At the r2SCAN+rVV10 level, BiO2 (space group C2/c) shows a calculated energy band gap of 1.63 eV. Experiment gives it an optical gap of 2.0 eV (at an unstated temperature).

At the HSE06 level, Li7Nb2O9 (space group P-1) shows a calculated energy band gap of 2.93 eV.

According to HSE06, Er2NiAs2 (space group P6_3/mmc) (remark: 4f levels left out) has a calculated energy band gap of 0.00 eV.

According to r2SCAN, Hg2CdO2 (space group C2/m) has a calculated energy band gap of 0.91 eV.